Crystal & Space group & System & observed & Method & Remark & Result \\
\hline
SiCO$_4$ & C222$_1$, orthorhombic & - & - & PBE & - & longest C bond length in the first coordination shell 1.396 Å \\
SnZn$_2$SiO$_6$ & R3, rhombohedral & - & - & MACE-MPA-0 (machine-learned potential) & - & lowest Γ-point phonon frequency excluding acoustic modes (imaginary reported as negative) 95.60 cm⁻¹ \\
HfZrN2 & P3m1 & at 12 GPa & - & PBEsol & - & electronic DOS in a window of about ±0.4 eV centered on the Fermi energy 0.243 states/eV per atom \\
MgZnO2 & Pmc21 & +0.8% uniaxial strain along [100] & MgZnO2 (alloy, P63mc): band gap 4.5 eV (film) & LDA & - & theoretical minimum vertical band gap 2.054 eV \\
CdO & F-43m & - & CdO (fcc, Fm-3m): formation enthalpy -258.2 kJ/mol (298 K) & WC & - & ΔE$_f$ -1.06 eV atom⁻¹ \\
Mo$_2$WNbS$_8$ & Imm2, orthorhombic & (010) in-plane biaxial strain of -1.5% & - & GFN1-xTB (tight binding) & - & electronic DOS in a window of about ±0.4 eV centered on the Fermi energy 0.299 states/eV per atom \\
B$_2$NSb & P$\bar{3}$m1, trigonal & - & - & LDA & - & theoretical bandgap 0.00 eV \\
Ga$_2$Al$_2$PSb$_3$ & Amm2, orthorhombic & pressure: 0.5 GPa & - & PW91 & - & volume per atom 27.7 Å3/atom \\
FeTiO$_3$ & R3c, rhombohedral & - & - & rVV10+U & - & magnetic moment per atom 0.00 Bohr magnetons per atom \\
In$_2$YKSb$_2$ & Pmm2, orthorhombic & pressure: 3 GPa & - & PET-OMat-S (machine-learned potential) & doubtful: it relaxed to a cell whose proportions differ from the given one's by over 8% & volume per atom 27.8 Å3/atom \\
GaIn$_7$ & Cmmm, orthorhombic & under uniaxial strain of +1.5% in the [100] direction & - & WC & - & electronic DOS in a window of about ±0.2 eV centered on the Fermi energy 0.463 states/eV per atom \\
Sc$_2$YN$_3$ & C2/m, monoclinic & (100) in-plane biaxial strain of +3% & - & r²SCAN & - & unit-cell parameter a 16.92 Å; cell length b 3.383 Å; length of lattice vector c 5.864 Å; mass per unit volume 4.657 g/cm3; mean nearest-neighbor separation 2.321 Å; shortest N–neighbor distance in the first coordination shell 2.294 Å \\
Cd3BN3 & P4/mmm & +2% uniaxial strain along [100], other dimensions held & - & SevenNet-l3i5 (machine-learned potential) & - & strain energy 2.536 meV/atom; uniaxial normal stress (compression negative) 2.861 GPa \\
Mn2PSbS6 & - & sheet & - & MACE-MPA-0 (machine-learned potential) & - & ΔE$_f$ -0.38 eV atom⁻¹ \\
Co$_3$Mn & Cmmm, orthorhombic & - & Co0.75Mn0.25 (alloy, Fm-3m): saturation moment per atom 0.5 μB (magnetisation) & PBE & - & magnetic moment per atom 1.90 Bohr magnetons per atom \\
NiPtPd & P3m1, trigonal & - & - & EAM (force field) & - & Voigt–Reuss–Hill shear modulus 61.06 GPa; E$_{Hill}$ 167.2 GPa; elastic tensor component C$_{11}$ 320.5 GPa; elastic tensor component C$_{12}$ 181.0 GPa; elastic tensor component C$_{13}$ 152.1 GPa; elastic tensor component C$_{33}$ 310.1 GPa \\
WTe$_2$ & - & atomically thin sheet & - & PBE & - & ionization energy 4.06 eV \\
CuK$_3$Cs$_2$O$_2$Te & P$\bar{4}$m2, tetragonal & - & - & PBEsol & without LO-TO splitting & top zone-centre optical mode 615 cm⁻¹ \\
Mn$_3$Pr$_2$Sb$_4$S$_{12}$ & Cm, monoclinic & - & - & PBE & - & unit-cell parameter a 20.07 Å; cell length b 3.907 Å; length of lattice vector c 14.98 Å; ∠(a, c) of the conventional cell 126.7 degrees \\
Fe$_3$Pd & R$\bar{3}$m, rhombohedral & - & - & PBEsol & - & theoretical bandgap 0.00 eV \\
wurtzite BeTe & - & - & BeTe (F-43m): band gap 2.8 eV (indirect) & GW (G₀W₀@PBE) & - & theoretical bandgap 3.06 eV \\
TiZrSr$_2$O$_6$ & P4/mcc, tetragonal & (001) in-plane biaxial strain of +3% & - & rigid-ion Morse (force field) & doubtful & strain energy 20.98 meV/atom; mean biaxial stress (tension positive) 8.335 GPa \\
Li6CSe & P-6m2 & at 3 GPa & - & r²SCAN & - & electronic DOS in a window of about ±0.2 eV centered on the Fermi energy 0.091 states/eV per atom \\
Sn$_2$GeSe$_6$ & P$\bar{3}$1m, trigonal & (0001) in-plane biaxial strain of +1.2% & - & MACE-MPA-0+D3(BJ) (machine-learned potential) & - & volume per atom 24.6 Å3/atom \\
SiGe$_7$ & Pmm2, orthorhombic & - & - & PBE & - & ΔE$_f$ 0.01 eV atom⁻¹ \\
SrPbTi2O6 & P4mm & - & Pb0.5Sr0.5TiO3 (alloy): optical gap 3.55 eV (film) & SCAN & - & theoretical bandgap 2.09 eV \\
CaSe2 & I4/mmm & +1% uniaxial strain along [001] & - & r²SCAN+rVV10 & without LO-TO splitting & top zone-centre optical mode 265 cm⁻¹ \\
PbAs$_2$O$_6$ & P$\bar{3}$1m, trigonal & pressure: 5 GPa & - & PBEsol & - & volume per atom 12.2 Å3/atom \\
InSbNi2O6 & R3 & -2% biaxial strain in the (0001) plane & unstrained InSbNi2O6 (trigonal corundum-related Ni3TeO6 type, R3): ordered moment 1.89 μB (for Ni, 1.7 K, neutron powder diffraction) & PBE+U & - & maximum atom-resolved spin moment 1.677 Bohr magnetons \\
ZrSiS & P4/nmm, tetragonal & (001) in-plane biaxial strain of -0.5% & - & LDA & - & strain energy 0.941 meV/atom; mean biaxial stress (tension positive) -1.615 GPa \\
WS2 & P63/mmc & -2.4% biaxial strain in the (0001) plane & unstrained WS2 (P63/mmc): volume 17.68 Å³/atom (diffraction) & LDA & - & volume per atom 16.4 Å3/atom \\
Pd$_2$CaBaSi$_2$ & Pmm2, orthorhombic & - & - & RPBE & - & volume per atom 24.8 Å3/atom \\